According to r²SCAN, a (001)-oriented surface of galena (PbS) (11.8-Å-thick slab) has a surface energy γ of 0.2 J m-2.

At the r²SCAN level, rhombohedral PbMgSe2 [R-3m] shows a mean atomic volume of 25 Å^3/atom.

According to GGA-PBE, O_{N} in cubic ScN (on 1 of 16 sublattice sites) has a cell parameter a of 4.513 angstrom, an avg. dopant–NN distance (6 neighbors) of 2.295 angstrom and a volumetric strain based on volume per atom of -0.287 %.

According to LDA, Fe_{Mo} (site 1 of 4) in monoclinic ordered MoS0.25Se0.25Te1.5 [Pm] (on 1 of 8 sublattice sites) has a net μ_spin per cell of 2 μB and a largest atomic spin magnetic moment of 2.274 μB.

At the GGA-PBE level, P_{Si} (site 6 of 9) in monoclinic ordered Ge0.1Si0.9 [Cm] (on 1 of 27 sublattice sites) shows a cell parameter a of 12.85 angstrom, a b of 3.878 angstrom, a unit-cell parameter c of 9.472 angstrom, an avg. dopant–NN distance (4 neighbors) of 2.352 angstrom and a volumetric strain based on volume per atom of -0.886 %.

According to GGA-PBEsol, trigonal Hf2Zr4CN5 [P3m1] has a cell parameter a of 3.222 angstrom and a unit-cell parameter c of 15.77 angstrom.

According to GGA-PBEsol, the (010) orthorhombic SnSi2CGe2 surface [Imm2] (5.8-Å-thick slab) has a surface energy γ of 1.0 J m-2.

At the GGA-PBEsol level, the (010) monoclinic PdNiSi2 surface [P2_1/m] (5.1-Å-thick slab) shows a ⟨d_NN⟩ of 2.267 angstrom, a slab thickness between the outermost nuclei of 3.347 angstrom and a closest atom–atom distance of 2.204 angstrom.

According to SevenNet-0 (machine-learned potential), Bi substituting for Zr in ZrTiSe4 [P2/m] (under +2.4% of biaxial strain in the (100) plane, 1 in 4) (remark: doubtful: it includes the strain energy of another functional's geometry) has a ΔE_sub of 3.5 eV.

At the HSE06 level, rhombohedral CoTiO3 [R-3] shows a calculated HOMO-LUMO energy gap ΔE_HL of 3.286 eV and a largest atomic spin magnetic moment of 2.600 μB. As measured, it has an ordered moment of 3.08 μB (for Co, at 1.5 K, by neutron diffraction, on a powder).

At the PET-OMat-S (machine-learned potential) level, the (001) surface of TaNb2CN2 [Immm] (4.7 Å film) shows a surface energy γ of 1.5 J m-2.

At the PET-OMAD-S (machine-learned potential) level, the (100) tetragonal Ga2AlP3 surface [I-4m2] (3.9-Å-thick slab) shows a surface energy γ of 0.8 J m-2.

At the HSE06@PBE level, the (11-20) rhombohedral ordered Mg2Si0.5Ge0.5 surface [R-3m] (9.0-Å-thick slab) shows an EA of 3.1 eV.

According to GGA-PBE, SrAu2As2 [P4/nmm] has a calculated E_g of 0.0 eV.

At the PBE+D3(BJ) level, a 2D sheet of monoclinic Bi3SbTe6 [Cm] (layer count 1) shows a formation energy per atom of -0.1 eV per atom.

According to GGA-PBEsol, B_{Si} in tetragonal SiO2 [I4_1/amd] (on 1 of 10 sublattice sites) (remark: doubtful) has a ΔE_sub of 5.2 eV.

According to r²SCAN, a (001) film of Sn (about 9 Å thick, with As for the outermost Sn) has an electron work function of 4.3 eV.

According to GGA-PBEsol, monoclinic ordered Hf0.25Ti0.75O2 [Pm] has a mean Ti–neighbor distance (5 nearest neighbors) of 1.901 angstrom.

According to GGA-PBE, NiIr [P4/mmm] has a cell parameter a of 2.671 angstrom, a unit-cell parameter c of 3.576 angstrom, a theoretical density of 16.33 g/cm^3, a ⟨d_NN⟩ of 2.601 angstrom and a closest atom–atom distance of 2.601 angstrom.

According to rev-vdW-DF2, a 2D sheet of monoclinic NbWS4 [Cm] (layer count 1) has a cleavage energy of 0.4 J m-2.

At the HSE06@PBE level, the (100) tetragonal ordered GaAs0.2Sb0.8 surface [I-4] (19.0-Å-thick slab) shows a calculated E_g of 1.1 eV. In experiments on bulk GaAs0.2Sb0.8 (alloy, F-43m), the band gap is 0.68 eV (polycrystal, 300 K, optical).

According to LDA, monoclinic WAsI [Pm] has a density of states N(E) averaged over approximately E_F ± 0.4 eV of 0.508 states/eV per atom.

According to WC, CrSi2-type TaGe2 has a density of states N(E) averaged over approximately E_F ± 0.4 eV of 0.322 states/eV per atom.

At the r²SCAN level, S_{N} (next to 3 Hf and 3 Zr) in trigonal HfZr2CN2 [P3m1] (12.5% S substitution) shows a cell parameter a of 3.299 angstrom, a unit-cell parameter c of 8.081 angstrom, an avg. dopant–NN distance (6 neighbors) of 2.499 angstrom and a volumetric strain based on volume per atom of 3.894 %.

At the GGA-PBEsol level, rhombohedral ordered Cd0.5Hg0.5S [R3m] shows a calculated E_g of 0.0 eV.

At the PBE+D3 level, the (100) surface of PbMgO2 [P4/nmm] (8.0 Å film) shows a valence band maximum below the vacuum level of 4.3 eV.

At the r²SCAN level, Vac_{Se} (q = 0) (next to 3 Cd and 1 Zn) in trigonal ZnCd2Se2Te [P3m1] (24-site supercell, all Δμ = 0 relative to the elemental phases) (remark: doubtful) shows a defect formation energy of 3.2 eV.

According to GGA-PBEsol, the (11-20) surface of YAlInN3 [P3m1] (9.7 Å film) has a ⟨d_NN⟩ of 2.054 angstrom, a slab thickness between the outermost nuclei of 8.701 angstrom and a closest atom–atom distance of 1.872 angstrom.

According to GGA-PBE, the (11-20) trigonal ordered Sn0.25Si0.25Ge0.5 surface [P3m1] (H-passivated thin film, t = 8.3 Å) has a slab thickness between the outermost non-H nuclei of 6.503 angstrom and a d_min (non-H atoms only) of 2.431 angstrom.

According to PET-OMat-S+D3(BJ) (machine-learned potential), a neutral Ge-on-Si antisite (next to 3 C and 1 Ge) in GeSi5C5Sn [Cm] (36-atom cell, from the pure elements) has a defect formation energy of 0.7 eV.

According to GGA-PBEsol, Vac_{P} (q = 0) (site 2 of 4) in triclinic ordered Ga0.25Al0.75P [P1] (32-site supercell, all Δμ = 0 relative to the elemental phases) (remark: doubtful: it relaxed to a cell whose proportions differ from the given one's by over 8%) has a defect formation energy of 4.0 eV.

According to GGA-PBEsol, a thin film exposing the (110) face of InAs (roughly 11 Å in thickness, outermost As sites occupied by Sb) has an EA of 4.1 eV.